Calculated properties

According to DFT (r2SCAN), Mn3Co2Ge5 (space group Pmmm) has a mass density of 7.48 g/cm^3, a decomposition energy (negative if stable) of 232 meV/atom, an E_coh of 3.80 eV per atom and a density of states at the Fermi energy of 0.39 per eV per atom.
According to DFT (r2SCAN), FeB4N4 (space group R-3m) (remark: the magnetic order is undecided) has a net spin moment of 0.33 μB/atom.
In experiments on AgInSe2 (I-42d), the volume is 27.27 Å³/atom (diffraction). At the r²SCAN+rVV10 level, orthorhombic AISe shows a cell volume per atom of 27.6 A^3/atom.
At the DFT (r2SCAN) level, the (110) surface of V9InSn2 (space group Cmcm) shows a surface energy σ of 1.60 J m-2.